{"formula": "Ba5LiNb4O15", "sg": "R-3m, #166", "xc": "HSE", "remark": "doubtful: it includes the strain energy of another functional's geometry", "ΔH_f [eV atom⁻¹]": -2.94}
{"formula": "Cu2S3SiTeZn", "sg": "Cm, #8", "case": "(010) facet, 11.3 Å thick layer", "xc": "TM", "VBM depth below vacuum [eV]": 5.47}
{"formula": "ScZr4Zn5", "sg": "P4/mmm", "xc": "r²SCAN+SOC", "DOS near E_F (about ±0.4 eV) [states/eV per atom]": 0.595}
{"formula": "C2HfSi", "sg": "P3m1, #156", "case": "neutral silicon-on-hafnium antisite defect (site 3 of 4), 48-site supercell", "xc": "r²SCAN", "calculated largest energy gap near the Fermi level [eV]": 1.167, "calculated energy separation between the highest filled and lowest empty states [eV]": 1.167}
{"formula": "gadolinium sesquichloride (Gd2Cl3)", "sg": "C2/m, #12", "xc": "HSE", "calculated largest energy gap near the Fermi level [eV]": 0.769, "calculated energy separation between the highest filled and lowest empty states [eV]": 0.769, "maximum atom-resolved spin moment [μB]": 7.040, "experiment": "band gap 0.85 eV (from slope of log resistivity vs 1/T, resistivity versus temperature); Gd2Cl3 (phase not stated): ordered moment 5.5 μB (single crystal, for Gd, Gd1 site (octahedra bases), not saturated at 14.5 K, neutron diffraction)"}
{"formula": "CoMgZr", "sg": "Cmcm, #63", "xc": "GGA-PBEsol", "DOS near E_F (about ±0.2 eV) [states/eV per atom]": 0.701, "isotropic shear modulus μ (Hill approximation) [GPa]": 36.08, "polycrystalline Young's modulus (Hill) [GPa]": 93.26, "Voigt-Reuss-Hill Poisson ratio ν_VRH": 0.292, "longitudinal wave speed c_L in a polycrystal [km s⁻¹]": 4.792, "polycrystalline transverse sound velocity [km s⁻¹]": 2.595}
{"formula": "La5O12Ti2", "sg": "C2/m, #12", "xc": "r²SCAN", "DOS near E_F (about ±0.4 eV) [states/eV per atom]": 0.758}
{"formula": "Mn3Al2B2", "sg": "Cmmm", "case": "neutral Al-on-Mn antisite (6-fold site), 35-atom cell, from the pure elements", "xc": "rMS-RPBEl", "remark": "doubtful: it includes the strain energy of another functional's geometry", "energy of formation [eV]": 2.34}
{"formula": "YGa6", "sg": "P4/nbm", "case": "(101) surface, 4.6 Å film", "xc": "HISS", "work function φ [eV]": 4.54}
{"formula": "NiSn2", "sg": "Pnma, #62", "case": "(010) facet, 8.0 Å thick layer", "xc": "GGA-PBEsol", "DOS near E_F (about ±0.2 eV) [states/eV per atom]": 0.605}
{"formula": "Pd4Sr3Y", "sg": "Cm, #8", "xc": "MS0", "DOS near E_F (about ±0.4 eV) [states/eV per atom]": 0.385}
{"formula": "chalcopyrite copper thiogallate", "case": "phosphorus substitutional on gallium, 1 out of 8", "xc": "HISS", "calculated largest energy gap near the Fermi level [eV]": 2.091, "calculated energy separation between the highest filled and lowest empty states [eV]": 2.091, "experiment": "CuGaS2 (I-42d): band gap 2.53 eV (with an exciton binding energy of 29 meV added, extrapolated to 0 K, by photoluminescence, on a single crystal)"}
{"formula": "CrN3Sr2", "sg": "P-1, #2", "case": "(001) facet, 18.1 Å thick layer", "xc": "r²SCAN", "surface energy σ [J/m2]": 0.96}
{"formula": "Al2Ga2N3P", "sg": "Cmm2, #35", "case": "neutral phosphorus-on-nitrogen antisite defect (site 2 of 2), 32-atom cell, μ_i = μ_i(pure element)", "xc": "r²SCAN+D3(BJ)", "remark": "doubtful: it includes the strain energy of another functional's geometry", "energy of formation [eV]": 1.31}
{"formula": "zinc monoselenide (ZnSe)", "sg": "P42/mnm, #136", "case": "(001) facet, 12.0 Å thick layer", "xc": "r²SCAN", "VBM depth below vacuum [eV]": 6.00, "experiment": "ZnSe (F-43m): ionisation energy 6.76 eV"}
{"formula": "ordered GeS0.5Te0.5", "sg": "Pmc21, #26", "case": "sheet, 4-layer", "xc": "r²SCAN+rVV10", "remark": "doubtful", "VBM depth below vacuum [eV]": 4.08}
{"formula": "CdZn2Te3", "sg": "Cmc21", "xc": "DFT-LDA", "calculated bandgap [eV]": 0.79}
{"formula": "MgPPd3", "sg": "P21/m, #11", "case": "(010) facet, 3.9 Å thick layer", "xc": "r²SCAN+rVV10", "DOS near E_F (about ±0.2 eV) [states/eV per atom]": 0.377}
{"formula": "Pt3In8Ga", "sg": "Pm-3m", "case": "neutral Ga-on-Pt antisite, 24-atom cell, from the pure elements", "xc": "optB88-vdW", "remark": "doubtful: it includes the strain energy of another functional's geometry", "energy of formation [eV]": 1.73}
{"formula": "AcCsS2", "sg": "R3m, #160", "xc": "GGA-PBEsol", "calculated largest energy gap near the Fermi level [eV]": 2.725, "calculated energy separation between the highest filled and lowest empty states [eV]": 2.725}
{"formula": "Nb6O", "sg": "C2/m", "case": "neutral O vacancy, 28-atom cell", "xc": "r²SCAN", "DOS near E_F (about ±0.4 eV) [states/eV per atom]": 0.850}
{"formula": "B2 CuPd", "sg": "Pm-3m, #221", "case": "rhenium substitutional on copper, 1 out of 16", "xc": "MACE-MPA-0 (machine-learned potential)", "ΔE_sub [eV]": 1.02}
{"formula": "FeMn2Sn", "sg": "F-43m, #216", "case": "(110) facet, 4.2 Å thick layer", "xc": "r²SCAN+rVV10", "magnetic moment per atom [μB/atom]": 2.77}
{"formula": "Pt2Cu13", "sg": "P-1", "case": "(001) surface, 10.9 Å film", "xc": "r²SCAN", "avg. NN distance r_NN [angstrom]": 2.485, "separation of the film's two opposite outermost atomic planes [angstrom]": 9.574, "shortest nearest-neighbor distance [angstrom]": 2.437}